First-principles data

Crystal; Space group; Theory; V/N [Å³/atom]; expt.
CaCuO2; P4/mmm; r2SCAN; 11.6; -
tetragonal Ca₄GeS₅; #79; r2SCAN; 22.8; -
tetragonal MgZrN₂ (magnesium zirconium nitride); #141; r2SCAN; 11.4; -
tetragonal SnClF₃; #107; rev-vdW-DF2; 20.0; -
rhombohedral Na₂Th₂P₃F; #160; r2SCAN; 25.0; -
hexagonal CoSb (cobalt antimonide); #191; r2SCAN; 17.0; CoSb (P63/mmc): volume 16.79 Å³/atom (diffraction)
SrCu2Al; R-3m; r2SCAN; 21.1; -
MgV3N4; R-3m; r2SCAN; 9.1; -
rhombohedral Mg-Be-Zn compound Mg₂BeZn₃; #166; r2SCAN; 14.9; -
tetragonal ThCSb; #129; r2SCAN+rVV10; 24.7; -
trigonal CaNb₂O₆ (calcium niobium oxide); #162; HSE06; 13.3; CaNb2O6 (Pbcn): volume 12.41 Å³/atom (diffraction)
hexagonal CsBaAs (cesium barium arsenide); #194; r2SCAN+rVV10; 35.7; -
Ba2FeH6; Fm-3m; r2SCAN; 13.4; -
cubic Hf-Tc-Os compound Hf₂TcOs; #225; r2SCAN; 17.1; -
orthorhombic SiOS; #36; r2SCAN+rVV10; 18.1; -
tetragonal RbBF₄; #141; r2SCAN+rVV10; 14.3; RbBF4 (Pnma): volume 15.61 Å³/atom (diffraction)